Calculated properties

According to r2SCAN, SrSnO3 in Imma has a calculated band gap of 2.52 eV. Experimentally, SrSnO3 (Pnma) has a band gap of 3.9 eV (powder, 295 K, UV-Vis-NIR reflectance).
According to r2SCAN, hafnium zirconium oxide (HfZr3O8) in Pmm2, No. 25 (+2.4% biaxial strain parallel to (100)) has an energy relative to the unstrained cell of 10.12 meV/atom and a mean in-plane stress, positive in tension of 5.894 GPa.
According to PBEsol, TiSi3O8 in Cmmm, No. 65 has a density of 4.205 g/cm³, a mean distance to the nearest neighbour of 1.800 Å, a lattice constant a of 6.047 Å, a lattice constant b of 6.138 Å, a lattice constant c of 5.534 Å and a mean distance from the Ti site to its 6 nearest neighbours of 1.924 Å.
According to MACE-MPA-0 (machine-learned potential), MgHg3SeTe3 in P4/mmm has a volume of 28.0 Å³/atom.
According to PBE, In2Ni3Sn2 in C2/m has a formation energy of 0.04 eV/atom.
At the vdW-DF-cx level, zinc thallium gallium oxide (ZnTlGaO4) in R3m, No. 160 (uniaxial [11-20] strain of +1%) (remark: doubtful) shows a hole mass (harmonic mean over directions) of 1.944 m_e.
According to PBEsol, Zn2GeSiN4 in P2_1, No. 4 (+4.5% shear deformation between [001] and [010]) has an electron effective mass of 0.26 m_e.
At the r2SCAN level, a 2D sheet of As2Se3 (arsenic selenide) (uniaxial Δa/a0 = +1.6%, with a the shortest lattice vector) (remark: doubtful: it relaxed to a cell whose proportions differ from the given one's by over 8%) shows a calculated band gap of 2.18 eV.